Simulation summary

| Formula | Symmetry | Case | experiment | Theory | Remark | Result |
|---|---|---|---|---|---|---|
| tetragonal beryllium sulfide (BeS) | P4₂/mnm, No. 136 | +4.5% (001) biaxial strain, out-of-plane dimension fixed | - | HSE06+BSE | - | index of refraction n at a wavelength of 589 nm accounting for electron-hole attraction 2.390 |
| orthorhombic Cl₄F₄KRb₃ | Amm2, No. 38 | - | - | r2SCAN | - | ω_max(Γ) of the simulation cell 427.6 cm-1; ΔE_mix vs. I4/mmm RbClF and I4/mmm KClF 4.300 meV atom⁻¹ |
| AlSb | F-43m | at 3 GPa | AlSb (F-43m) at ambient pressure: thermal conductivity = 0.6 W/(cm K) (298 K, lattice part) | PBEsol | - | lattice thermal conductivity (κxx + κyy + κzz)/3 at room temperature 38.47 W/(m·K); average lattice thermal conductivity of the isotopically pure crystal at room temperature 39.52 W/(m·K) |
| MgZn3O4 | P-43m | - | MgZn3O4 (alloy, P63mc): band gap = 3.83 eV (film, optical absorption) | GLLB-SC | - | computed E_gap 3.25 eV |
| CoPd2Ni | P4/mmm | - | - | HISS | doubtful: it relaxed to a cell whose proportions differ from the given one's by over 8%; without LO-TO splitting | highest Γ-point phonon frequency 239 cm-1 |
| orthorhombic Co₆Sn₃TiZr₂ | Immm, No. 71 | - | - | PBEsol | - | total magnetic moment per atom 0.50 μB per atom |
| hexagonal MoNi₃ | P6₃/mmc, No. 194 | - | - | r2SCAN | - | lowest zone-center optical phonon frequency (negative if imaginary) 128.4 cm-1 |
| tetragonal Cu₂InNi | P4/mmm, No. 123 | - | - | r2SCAN-L | - | average volume per atom 13.6 Å^3/atom |
| B2 ScZn | Pm-3m | - | - | HSE06 | - | electronic density of states near the Fermi level (within about 0.4 eV) 0.586 states/eV per atom; ω_max(Γ) of the simulation cell 219.5 cm-1 |
| tetragonal Al₃CoPd₂ | P4/mmm, No. 123 | - | - | HISS | doubtful: it relaxed to a cell whose proportions differ from the given one's by over 8% | average volume per atom 13.6 Å^3/atom |
| hexagonal PdSiV | P6₃mc, No. 186 | lattice parameters set to VCoSi values | - | HSE06 | - | electronic density of states near the Fermi level (within about 0.2 eV) 0.544 states/eV per atom |
| monoclinic CdLi₂Se₂SnTe₂ | C2, No. 5 | - | - | r2SCAN | - | effective mass of electrons 0.19 m_e |